crystal  space group  system  theory  calculated smallest direct gap [eV]  lab value
BiInSe2Te  -  2D sheet, in-plane εxx = εyy = -0.5%  GLLB-SC  2.084  -
Ti2CO2  I-4m2  at 3 gigapascals  GW (G0W0 from PBE)  1.564  -
potassium magnesium antimonide KMgSb  P4/nmm  -  GW (G0W0 from PBE)  2.177  -
ordered Hf0.75Ti0.25S2  P-4m2  -  AM05  0.315  -
strontium tin bromide SrSnBr4  P4/nmm  at 3 gigapascals  PBE0@PBE  4.219  -
ordered Ga0.5Al1.5O3  R-3  +2% biaxial strain in (0001), no Poisson relaxation  HSE06@PBE  6.172  Ga0.5Al1.5O3 (alloy, R-3c): band gap = 7.88 eV (film, XPS energy-loss onset)
rocksalt calcium sulphide  -  +6.75% [110]/[001] shear strain  GW (G0W0 from PBE)  4.858  unstrained CaS (NaCl type, Fm-3m): smallest direct gap = 5.34 eV (single crystal, 2 K, direct gap at X point)
magnesium zinc cadmium oxide Mg3Zn2CdO6  Pm  ε = -2.4% along [010], all other strain components zero  vdW-DF-C09  1.209  -